- Mg₃Sb₂As₂P₂ [Cmm2], -0.5% axial strain in the [010] direction: MACE-MPA-0 (machine-learned potential) E_strain 0.070 meV per atom, tension-positive uniaxial stress -0.165 GPa
- MoReTe₄ [P-6m2]: GGA-PBE (remark: doubtful: it includes the strain energy of another functional's geometry) formation energy 0.1 eV/atom
- HfSnTe₄, isolated sheet: MS2 vacuum work function 5.4 eV
- KHF₂ [I4/mcm]: r²SCAN (remark: doubtful) directionally averaged hole effective mass (harmonic mean) 4.690 mₑ
- 1T-PtSe₂ [P-3m1], (0001) biaxial strain, ε = -2%: rev-vdW-DF2 (remark: without LO-TO splitting) highest phonon wavenumber at q = 0 (without LO–TO splitting) 220 1/cm
- ScBi₂FeO₆ [R3], (0001) biaxial strain, ε = -2%: GGA-PBE unit cell dimension a 5.601 angstrom, unit-cell parameter c 14.62 angstrom, density 7.710 g/cm3, average nearest-neighbor distance 2.064 angstrom, min. Fe–1NN distance 1.968 angstrom, longest Fe–X distance (X = first-shell neighbor) 2.171 angstrom
- NaNbSe2 [P63/mmc]: optB88-vdW Hill-averaged shear modulus GH 42.61 GPa, VRH-averaged elastic modulus E 105.5 GPa, elastic tensor component C11 130.8 GPa, elastic tensor component C12 42.65 GPa, elastic tensor component C13 36.63 GPa
- In₂GaAlAs₄ [Pmm2], -2.4% biaxial strain in (100), no Poisson relaxation: HSE computed minimum direct band gap 1.358 eV
- B2 CoFe [Pm-3m], at 7.5 GPa: SCAN electronic density of states near the Fermi level (within about 0.2 eV) 0.414 states/eV per atom, spin polarization P close to the Fermi level -32.61 %, maximum site-projected spin moment 2.963 μ_B [measured: CoFe (ordered CsCl type, Pm-3m) at ambient pressure: ordered moment 3.05 μB (for Fe, approximate)]
- 3C-SiC, (001) biaxial strain, ε = -1%: GGA-PBE static εr 10 [measured: unstrained SiC (3C, F-43m): static permittivity 9.7 (300 K)]
- LaTiO₂S [P4/mmm]: PET-OMat-S (machine-learned potential) bulk modulus B 135 GPa
- Nb₅Te₄ [I4/m]: LDA (remark: doubtful: it includes the strain energy of another functional's geometry) formation energy -0.4 eV/atom
- ZnGa₆SiN₈ [Pm], pressure: 9 GPa: PBEsol+D3 computed bandgap energy 1.9 eV
- 2H-CuGaO₂, (0001) biaxial strain, ε = +1%: GGA-PBEsol E_strain 1.891 meV per atom, avg. in-plane stress (+ = tension) 2.708 GPa
- CsPb₂Br₅ [I4/mcm]: PBEsol+D3 average volume per atom 32 Å^3/atom
- HfMoN₂ [P-3m1]: GGA-PBEsol (remark: doubtful) electronic density of states near the Fermi level (within about 0.2 eV) 0.257 states/eV per atom
- SnGeO₄ [Cmmm], (001) biaxial strain, ε = +2%: PBE+D3(BJ) (remark: without LO-TO splitting) highest phonon wavenumber at q = 0 (without LO–TO splitting) 741 1/cm
- MgAl2S4 [Fd-3m]: HSE06@PBE computed bandgap energy 3.5 eV [measured: MgAl2S4 (Pnma): band gap 4.33 eV (single crystal, 13 K, optical absorption)]
- Sc3In2N5 [I4/mmm], +3% biaxial strain in the (001) plane: GGA-PBEsol E_strain 21.38 meV per atom, avg. in-plane stress (+ = tension) 9.203 GPa
- MnS [Cmc2₁]: PET-OMat-S (machine-learned potential) average volume per atom 23 Å^3/atom [measured: MnS (F-43m): volume 21.95 Å³/atom (diffraction)]
- Sr2ScNbO6 [P4/mmm]: revPBE average electron effective mass 0.45 mₑ
- fcc Fe [Fm-3m]: GGA-PBE (remark: doubtful) elastic tensor component C11 335.2 GPa, elastic tensor component C12 150.0 GPa, ν_VRH 0.229, polycrystalline longitudinal elastic wave velocity vl 6.779 km/s [measured: C11 154 GPa (fcc, 1428 K), C12 122 GPa (fcc, 1428 K); Fe (Im-3m): longitudinal speed of sound 5920 m/s (acoustic wave velocities); Fe (α, bcc, Im-3m): Poisson's ratio 0.28]
- fluorite-type CoSi₂ [Fm-3m], (001) biaxial strain, ε = -1.5%: LDA (VWN) electronic density of states near the Fermi level (within about 0.2 eV) 0.347 states/eV per atom, mean Fermi speed 7.354 10⁵ m/s
- MnVSi₂ [P2₁]: GGA-PBEsol formation energy -0.5 eV/atom
- MnBr2 [C2/m], at 1.5 GPa: GGA-PBE maximum site-projected spin moment 4.270 μ_B [measured: MnBr2 (trigonal, P-3m1) at ambient pressure: ordered moment 5 μB (for Mn, 1.35 K)]
- HfTi3CN [Amm2]: GGA-PBEsol formation energy -1.1 eV/atom
- LiAgH₂ [R-3m]: GGA-PBE computed minimum direct band gap 0.300 eV
- Fe₂CoPd [P4/mmm], shear strain of +4.5% between the [100] and [001] directions: AM05 electronic density of states near the Fermi level (within about 0.2 eV) 0.973 states/eV per atom, mean Fermi speed 3.536 10⁵ m/s, spin polarization P close to the Fermi level -67.40 %, maximum site-projected spin moment 2.751 μ_B, E_strain 10.07 meV per atom, shearing stress 5.851 GPa
- gamma-Co₂SiO₄: GGA-PBEsol electronic density of states near the Fermi level (within about 0.4 eV) 0.547 states/eV per atom, spin polarization P close to the Fermi level -99.23 %, maximum site-projected spin moment 2.531 μ_B [measured: Co2SiO4 (olivine, Pnma): ordered moment 3.86 μB (single crystal, for Co, 2.5 K, Co1 site (0,0,0), total moment, single-crystal neutron diffraction)]
- rhombohedral LaAlO₃ [R-3c], (0001) biaxial strain, ε = -1%: PET-MAD-S 1.6 (machine-learned potential) E_strain 3.028 meV per atom, avg. in-plane stress (+ = tension) -4.544 GPa
- CuAu-ordered GaAlN₂: PW91 directionally averaged hole effective mass (harmonic mean) 0.521 mₑ
- FeIr₂Ni [P-6m2]: GGA-PBEsol bulk resistivity × MFP, directional mean 6.446 10⁻¹⁶ Ω m², ρ0λ within the basal plane 6.008 10⁻¹⁶ Ω m², (ρλ)_c 7.546 10⁻¹⁶ Ω m²